Sc3CoC4 (Immm): theory against experiment

### Volume
| source | value | notes |
|---|---|---|
| measured | 11.11 Å³/atom | 293 K, diffraction |
| r2SCAN+rVV10 | 10.98 Å³/atom | calculated |
| CHGNet 0.3.0 (machine-learned potential) | 11.18 Å³/atom | calculated |
| LDA | 10.53 Å³/atom | calculated |
| PET-MAD-S 1.6 (machine-learned potential) | 11.01 Å³/atom | calculated |
| PET-OMat-S (machine-learned potential) | 11.15 Å³/atom | calculated |
| MACE-MPA-0 (machine-learned potential) | 11.08 Å³/atom | calculated |
| PBE | 11.11 Å³/atom | calculated |
| PBEsol | 10.78 Å³/atom | calculated |
| SevenNet-0 (machine-learned potential) | 11.18 Å³/atom | calculated |
| r²SCAN | 11.05 Å³/atom | calculated |

### Band gap
| source | value | notes |
|---|---|---|
| measured | 0 eV | a metal, no gap |
| optB86b-vdW | 0.00 eV | calculated |
| PBEsol | 0.00 eV | calculated |
| LDA | 0.00 eV | calculated |
| SCAN | 0.00 eV | calculated |
| PBE | 0.00 eV | calculated |
| r2SCAN+rVV10 | 0.00 eV | calculated |
| optB88-vdW | 0.00 eV | calculated |
| PW91 | 0.00 eV | calculated |
| r²SCAN | 0.00 eV | calculated |